With DFT-r2SCAN, we obtain for Ac2 In1 Te1 (Cmcm) a volume of 37.4 Å³ per atom.
With r²SCAN+rVV10, we obtain for cubic ZrN (spin polarization neglected) a volume of 12.0 Å³ per atom. Experiment gives ZrN (Fm-3m) a volume of 11.99 Å³/atom (diffraction).
With DFT-HSE06, we obtain for Ti3SnO8 (P2) a volume of 10.5 Å³ per atom.
Calculations on Al2 O6 Sr3 (R32) with r²SCAN0 yield a volume of 15.2 Å³ per atom.
Calculations on N2 Sc2 Zr1 (Immm) with r²SCAN+rVV10 yield a volume of 14.1 Å³ per atom.
With DFT-r2SCAN, we obtain for perovskite-type LaRh$_{3}$B a volume of 15.4 Å³ per atom. Experimentally, it has a volume of 15.42 Å³/atom (diffraction).
Calculations on ordered CdTe$_{0.2}$S$_{0.8}$ (I-4) with r²SCAN+rVV10 yield a volume of 26.7 Å³ per atom.
With DFT-r2SCAN, we obtain for beta-Ga2Se3 (Cc) a volume of 25.2 Å³ per atom. Measurements on it find a volume of 24.56 Å³/atom (diffraction).
With DFT-r2SCAN, we obtain for Ga4 Zr5 (P6$_{3}$/mcm) a volume of 19.4 Å³ per atom.
With DFT-HSE06, we obtain for half-Heusler LiMgSb (F-43m) a volume of 24.3 Å³ per atom.
With r²SCAN+rVV10, we obtain for ordered CdSe$_{0.8}$S$_{0.2}$ (Imm2) a volume of 27.7 Å³ per atom.
Calculations on ordered MgTe$_{0.25}$Se$_{0.75}$ (P-43m) with r²SCAN+rVV10 yield a volume of 27.8 Å³ per atom.